crystal & symmetry & case & theory & remark & result & experiment \\
\hline
cubic ZrRuFeSi & F-43m & - & optPBE-vdW & - & frequency of the lowest Γ-point optical mode (negative values denote imaginary frequencies) 221.3 cm⁻¹ & - \\
PuF3 & P63/mmc & +0.8% uniaxial strain along [11-20] & GGA-PBEsol & - & largest atomic spin magnetic moment 4.410 Bohr magnetons; strain-induced change in total energy 0.327 meV/atom; uniaxial normal stress (compression negative) 0.950 GPa & - \\
monoclinic In2SSe2 & Cc & - & PET-OMat-S (machine-learned potential) & - & G_Hill 11.24 GPa; Young's modulus (Voigt–Reuss–Hill average) 27.88 GPa; Hill-averaged Poisson ratio 0.241; longitudinal sound speed in the polycrystalline material 2.677 km/s; transverse sound velocity v_t of the polycrystalline aggregate 1.564 km/s; θ_D^el 165.6 K & - \\
rhombohedral Ta2Al3Ti2 & R-3m & - & rVV10 & - & DOS near E_F (about ±0.2 eV) 0.950 states/eV per atom; G_Hill 29.05 GPa; Young's modulus (Voigt–Reuss–Hill average) 81.20 GPa; C11 214.1 GPa; C12 102.8 GPa; C13 74.91 GPa & - \\
rhombohedral In3Al4AsBi6 & R3m & +1.6% uniaxial strain along [0001], other dimensions held & HSE & - & calculated energy gap 0.00 eV & - \\
monoclinic YLiGa & C2/m & - & SevenNet-0 (machine-learned potential) & doubtful: it relaxed to a cell whose proportions differ from the given one's by over 8% & G_Hill 16.21 GPa; Young's modulus (Voigt–Reuss–Hill average) 44.00 GPa; Hill-averaged Poisson ratio 0.357; longitudinal sound speed in the polycrystalline material 4.082 km/s; transverse sound velocity v_t of the polycrystalline aggregate 1.923 km/s; θ_D^el 233.9 K & - \\
trigonal VSiC2 & P3m1 & +1% uniaxial strain along [11-20] & GGA-PBEsol & - & DOS near E_F (about ±0.4 eV) 0.383 states/eV per atom; strain-induced change in total energy 1.057 meV/atom; uniaxial normal stress (compression negative) 3.042 GPa & - \\
monoclinic HfZrVS6 & Cm & spins alternating (010) planes & LDA & doubtful: it includes the strain energy of another functional's geometry & energy relative to the ferromagnetically initialized configuration 16.27 meV per V atom & - \\
monoclinic Ta7W & C2/m & +6.75% shear strain between [010] and [001] & SG4 & - & DOS near E_F (about ±0.2 eV) 1.153 states/eV per atom & - \\
monoclinic Co4AsP3Se4 & Cm & - & GGA-PBEsol & - & average volume per atom 14.8 Å³/atom & - \\
monoclinic Ag4AlGa3S8 & C2 & - & GGA-PBEsol & - & average volume per atom 20.9 Å³/atom & - \\
Cu2ZnPbS2Se2 & Fmm2 & - & PET-MAD-S 1.6 (machine-learned potential) & - & formation energy per atom -0.45 eV atom⁻¹ & - \\
orthorhombic Ta2NbWSe8 & Pmm2 & +4.5% biaxial strain in the (010) plane & LDA & - & DOS near E_F (about ±0.4 eV) 0.628 states/eV per atom & - \\
hcp In & - & - & r²SCAN & - & DOS near E_F (about ±0.2 eV) 0.463 states/eV per atom; average band velocity magnitude at E_F 13.97 10⁵ m/s & - \\
orthorhombic LaTaO4 & Cmc21 & +1.5% shear strain between [001] and [100] & GGA-PBEsol & doubtful & harmonic mean of the directional hole effective masses 2.330 m_0 & - \\
orthorhombic TaW3Cu2 & Cmmm & +3% uniaxial strain along [010] & GGA-PBEsol & - & average volume per atom 14.9 Å³/atom & - \\
rhombohedral RaPtCl6 & R-3m & - & HSE & - & calculated energy gap 3.04 eV & - \\
monoclinic Ca2Cd3Cu2 & C2/m & - & vdW-DF3-opt2 & - & calculated energy gap 0.00 eV & - \\
AgCuMgSiS4 & I-4 & - & HSE & - & calculated minimum direct energy gap 2.770 eV & - \\
orthorhombic VSiCSn & Pmm2 & - & r²SCAN & - & formation energy per atom 0.68 eV atom⁻¹ & - \\
tetragonal Na5CuO2Te & P4/mmm & - & GGA-PBEsol & - & K_0 34 GPa & - \\
Ba2SnTe3 & C2/c & - & AM05 & - & calculated minimum direct energy gap 1.902 eV & - \\
cubic NiAl & P213 & - & MS2 & - & average volume per atom 11.9 Å³/atom & NiAl (Pm-3m): volume 11.96 Å³/atom (diffraction) \\
monoclinic Ga2AlPS3 & Cm & - & LDA & doubtful: it includes the strain energy of another functional's geometry & formation energy per atom -0.76 eV atom⁻¹ & - \\
La2CoPt3Ge4 & P-4m2 & spins alternating (001) planes & GGA-PBEsol & - & DOS near E_F (about ±0.4 eV) 0.553 states/eV per atom; largest atomic spin magnetic moment 0.945 Bohr magnetons; energy relative to the ferromagnetically initialized state 3.33 meV per Co atom & - \\
cubic CsTlNaYCl6 & F-43m & - & GGA-PBEsol & doubtful & harmonic mean of the directional hole effective masses 1.760 m_0 & - \\
trigonal Fe9Al2Pt & P-3m1 & - & r²SCAN & - & volumetric mass density 8.287 g/cm3; mean nearest-neighbour (NN) spacing 2.576 Å; length of lattice vector a 5.195 Å; c-axis lattice parameter 6.443 Å; average distance from the Pt site to its 12 nearest neighbors 2.630 Å & - \\
hexagonal LaPdP & P63/mmc & - & PET-OMAD-S (machine-learned potential) & - & average volume per atom 20.4 Å³/atom & - \\
ScSn2TaO6 & P4/mmm & - & LDA & - & CBM effective mass 0.24 m_0 & - \\
cubic Hf3VN & Pm-3m & on the lattice of Hf3TaN & GGA-PBEsol & - & magnetic moment per atom 0.00 μB/atom & - \\
tetragonal V2CrCu & P4/mmm & - & PET-OMat-S (machine-learned potential) & - & C44 97.58 GPa; Hill-averaged Poisson ratio 0.340; longitudinal sound speed in the polycrystalline material 6.263 km/s; transverse sound velocity v_t of the polycrystalline aggregate 3.083 km/s; θ_D^el 443.2 K & - \\
tetragonal CaLaAuGa & P4/nmm & - & GGA-PBEsol & - & average volume per atom 24.3 Å³/atom & - \\